DFT results

We ran PBEsol on InAlN2 (R-3m) and found that its elastic constant C33 is 468.6 GPa, its elastic constant C44 is 121.8 GPa, its Poisson's ratio (Hill average) is 0.238, its longitudinal speed of sound in a polycrystal is 7.651 km/s, its transverse speed of sound in a polycrystal is 4.487 km/s and its elastic Debye temperature is 677.9 K.
We ran LDA on antifluorite Rb2S (Fm-3m) (at 2 GPa) (remark: without LO-TO splitting) and found that its highest zone-center phonon is 188 cm⁻¹.
When GaBPSb (No. 156) (+1.5% (0001) biaxial strain) is calculated with PBEsol, the bulk modulus is 82 GPa.
We ran PBEsol on Cd2MgS3 (No. 156) and found that its shear modulus (Hill average) is 17.67 GPa, its Young's modulus (Hill average) is 48.31 GPa, its elastic constant C11 is 90.44 GPa, its elastic constant C12 is 48.84 GPa and its elastic constant C13 is 42.61 GPa.
When Al2CaSi2 (No. 164) is calculated with optB88-vdW, the formation energy is -0.38 eV per atom.
We ran PBE+D3 on InBN2 (No. 115) and found that its volume is 10.0 Å³ per atom.
We ran PBEsol on GaBaSiH (No. 156) and found that its shear modulus (Hill average) is 42.22 GPa, its Young's modulus (Hill average) is 100.1 GPa, its elastic constant C11 is 135.3 GPa, its elastic constant C12 is 26.03 GPa and its elastic constant C13 is 28.15 GPa.
We ran PET-MAD-S 1.6 (machine-learned potential) on GaBiN2 (No. 115) and found that its volume is 15.6 Å³ per atom.
When rock-salt barium selenide (No. 225) (+1% (001) biaxial strain) is calculated with LDA, the calculated band gap is 1.74 eV. In the lab, unstrained BaSe (Fm-3m) shows a band gap of 3.7 eV.
When WMoC (P3m1) is calculated with PBEsol, the formation energy is -0.09 eV per atom.
We ran LDA on Y2C (R-3m) (+1.5% biaxial strain in the (0001) plane) and found that its calculated band gap is 0.00 eV. As measured, unstrained Y2C (R-3m) has a band gap of 0 eV (metallic, no gap).
When chalcopyrite silver gallium sulfide is calculated with GLLB-SC, the hole mass (harmonic mean over directions) is 0.487 m_e.
We ran LDA on zinc oxide (No. 216) (under uniaxial strain of +2.4% in the [110] direction) and found that its volume is 11.6 Å³ per atom. In the lab, unstrained ZnO (P63mc) shows a volume of 11.80 Å³/atom (diffraction).
When α′-InAg3 (No. 221) (-0.5% (001) biaxial strain) is calculated with r2SCAN (remark: doubtful: the k-mesh, or the interpolation on it, may be too coarse), the volume is 18.4 Å³ per atom. Experimentally, unstrained InAg3 (Pm-3m) has a volume of 17.79 Å³/atom (diffraction).
When Mg2CaAs2 (No. 164) (+0.75% (0001) biaxial strain) is calculated with HSE06@PBE, the calculated band gap is 1.87 eV.
When Ru2AlTa (No. 123) is calculated with MACE-MPA-0 (machine-learned potential), the bulk modulus is 268 GPa.
When TlBiTeSe (C2/m) is calculated with PET-OMAD-S (machine-learned potential), the transverse speed of sound in a polycrystal is 1.437 km/s and the elastic Debye temperature is 152.1 K.
When sodium indate (No. 166) (under uniaxial strain of -1.5% in the [0001] direction) is calculated with PBE+D4, the electron effective mass is 0.27 electron masses.
We ran PBEsol on cristobalite-type boron phosphate (No. 82) (at p = 3 GPa) (remark: without LO-TO splitting) and found that its highest zone-center phonon is 1091 cm⁻¹.
We ran PBEsol on alpha-germanium telluride (-0.8% (0001) biaxial strain) and found that its calculated smallest direct gap is 0.493 eV.
We ran PET-MAD-S 1.6 (machine-learned potential) on ordered Mg0.5Cd0.5Se (No. 115) and found that its elastic constant C44 is 24.91 GPa, its Poisson's ratio (Hill average) is 0.341, its longitudinal speed of sound in a polycrystal is 3.985 km/s, its transverse speed of sound in a polycrystal is 1.960 km/s and its elastic Debye temperature is 217.1 K.
We ran AM05 on L10 titanium aluminide and found that its resistivity times mean free path, ρλ (in the basal plane) is 8.023 10⁻¹⁶ Ω m² and its resistivity times mean free path, ρλ (along c) is 10.06 10⁻¹⁶ Ω m².
We ran PET-OMAD-S (machine-learned potential) on Ag3LiBr4 (No. 221) and found that its volume is 22.5 Å³ per atom.
We ran SevenNet-0 (machine-learned potential) on TiZrHfN3 (No. 107) (remark: without LO-TO splitting) and found that its highest zone-center phonon is 566 cm⁻¹.
When B2 PdMg is calculated with r2SCAN, the density of states within about 0.2 eV of the Fermi level is 0.409 states/eV per atom, the Drude plasma energy (mean over directions) is 7.825 eV and the resistivity times mean free path, ρλ (mean over directions) is 8.033 10⁻¹⁶ Ω m².
We ran GW (G0W0@PBE) on cubic indium phosphide (No. 216) (at p = 6 GPa) and found that its calculated smallest direct gap is 1.758 eV. Measurements on InP (sphalerite, F-43m) at ambient pressure find a band gap of 1.35 eV (at Γ).
We ran PBEsol on K2ClF (No. 123) and found that its shear modulus (Hill average) is 12.42 GPa, its Young's modulus (Hill average) is 31.53 GPa, its highest zone-centre vibration of the computed cell is 222.6 cm⁻¹, its Poisson's ratio (Hill average) is 0.269, its longitudinal speed of sound in a polycrystal is 4.262 km/s and its transverse speed of sound in a polycrystal is 2.394 km/s.
When B2 CoAl (Pm-3m) is calculated with r2SCAN, the volume is 11.3 Å³ per atom.
We ran PBEsol on PtCd (P4/mmm) and found that its bulk modulus is 170 GPa.
We ran PBEsol on Ti2VCN2 (I4mm) (on the lattice of Ti2HfCN2) and found that its density of states within about 0.2 eV of the Fermi level is 0.510 states/eV per atom, its Drude plasma energy (mean over directions) is 4.944 eV, its Drude plasma energy (in the basal plane) is 5.771 eV, its Drude plasma energy (along c) is 2.596 eV, its resistivity times mean free path, ρλ (mean over directions) is 9.021 10⁻¹⁶ Ω m² and its resistivity times mean free path, ρλ (in the basal plane) is 6.796 10⁻¹⁶ Ω m².
When Ta2NbC3 (No. 164) is calculated with PBEsol, the formation energy is -0.67 eV per atom.
We ran PBEsol on Al2ScN3 (No. 156) and found that its hole mass (harmonic mean over directions) is 1.756 m_e, its shear modulus (Hill average) is 60.71 GPa, its Young's modulus (Hill average) is 163.4 GPa, its elastic constant C11 is 307.9 GPa and its elastic constant C12 is 116.1 GPa.